Q: What does DFT-LDA give for cubic FeCo2Pb [Fm-3m]?
A: The magnetic moment is 1.26 μ_B/atom.

Q: What does rVV10 give for VSn2S5Se [P3m1] (on the lattice of ZrSn2S5Se)?
A: The magnetic moment is 0.11 μ_B/atom.

Q: What does DFT (PBEsol) give for hexagonal MnP2 (manganese diphosphide) [P6/mmm] (remark: not the ground state)?
A: The magnetic moment is 0.00 μ_B/atom.

Q: What does PBEsol+SOC give for ZrCo2P2 [I4/mmm]?
A: The magnetic moment is 0.20 μ_B/atom.

Task: estimate the MS-B86bl result for L12 TiCo3 (biaxial ε_∥ = +2.4%, (110) plane) (remark: doubtful).
Answer: magnetic moment 0.71 μ_B/atom

Q: What does DFT (PBEsol) give for orthorhombic NiCN2 (nickel carbodiimide) [Cmcm]?
A: The magnetic moment is 0.00 μ_B/atom.

Q: What does BEEF-vdW give for LaBiFe2O6 [R32]?
A: The magnetic moment is 0.76 μ_B/atom.

Q: What does TPSS give for cubic RhCu [Pm-3m]?
A: The magnetic moment is 0.51 μ_B/atom.

Q: What does WC give for tetragonal MnIr3 [P4/mmm] (remark: not the ground state)?
A: The magnetic moment is 0.00 μ_B/atom.

Q: What does r2SCAN meta-GGA give for hexagonal Cd2MnSe3 [P6_3mc] (in the unit cell of Cd2MnS3)?
A: The magnetic moment is 0.83 μ_B/atom.

Task: estimate the rVV10 result for VPt2Se4Te2 [C2/m].
Answer: magnetic moment 0.17 μ_B/atom

Task: estimate the HSE06+D3(BJ) result for monoclinic VOCl (vanadium(III) oxychloride) [C2/m].
Answer: magnetic moment 0.67 μ_B/atom

Q: What does HSE06 hybrid DFT give for cubic MnFe2Si [Fm-3m] (under +2.4% shear between [110] and [001]) (remark: doubtful: the cells may be in different spin or electronic states, so their differences needn't come from the stated change)?
A: The magnetic moment is 2.22 μ_B/atom.
In experiments on unstrained MnFe2Si (L2_1, Fm-3m), the saturation moment per atom is 0.44 μB.

Task: estimate the r2SCAN meta-GGA result for cubic Mn2CoIn [F-43m] (remark: not the ground state).
Answer: magnetic moment 2.10 μ_B/atom
When it is measured, the saturation moment per atom is 0.475 μB (polycrystal, 5 K, SQUID).

Q: What does vdW-DF-cx give for Heusler Co2MnGa [Fm-3m] (biaxial ε_∥ = +1%, (111) plane)?
A: The magnetic moment is 1.02 μ_B/atom.
Experiment gives unstrained Co2MnGa (L21 full Heusler (Cu2MnAl type), Fm-3m) a saturation moment per atom of 1.012 μB (magnetometry).

Q: What does r2SCAN+rVV10 give for L12 FePt3 [Pm-3m] (biaxial ε_∥ = +1.6%, (001) plane) (remark: not the ground state)?
A: The magnetic moment is 1.18 μ_B/atom.
In experiments on unstrained Fe0.25Pt0.75 (alloy, Fm-3m), the saturation moment per atom is 0.94 μB (4.2 K, magnetization).

Task: estimate the HSE12 result for triclinic MnCr2S4 (manganese thiochromite) [P-1].
Answer: magnetic moment 0.00 μ_B/atom
When MnCr2S4 (spinel, Fd-3m) is measured, the saturation moment per atom is 0.171 μB (canted Yafet-Kittel spin structure).

Q: What does r2SCAN+D3(BJ)-ATM give for YVCu2Te4 [P2/m]?
A: The magnetic moment is 0.28 μ_B/atom.

Q: What does r2SCAN meta-GGA give for NaLaVO4 [P4/nmm] (-1.5% uniaxial strain along [001]) (remark: not the ground state)?
A: The magnetic moment is 0.14 μ_B/atom.

Task: estimate the HSE06 hybrid DFT result for LiFeF4 [Cmmm] (+1.6% uniaxial strain along [100]).
Answer: magnetic moment 0.00 μ_B/atom

Task: estimate the r2SCAN meta-GGA result for Re2FeSn3 [Cmmm] (on the lattice of Mn2FeSn3).
Answer: magnetic moment 0.51 μ_B/atom

Q: What does HISS give for cubic Co3Ni [Pm-3m] (at a pressure of 4.5 GPa)?
A: The magnetic moment is 1.59 μ_B/atom.

Q: What does DFT (PBEsol) give for tetragonal Co2Ni4In2BC [I4/mmm]?
A: The magnetic moment is 0.11 μ_B/atom.

Q: What does r2SCAN meta-GGA give for TaNiCo2Cu2 [Imm2]?
A: The magnetic moment is 0.41 μ_B/atom.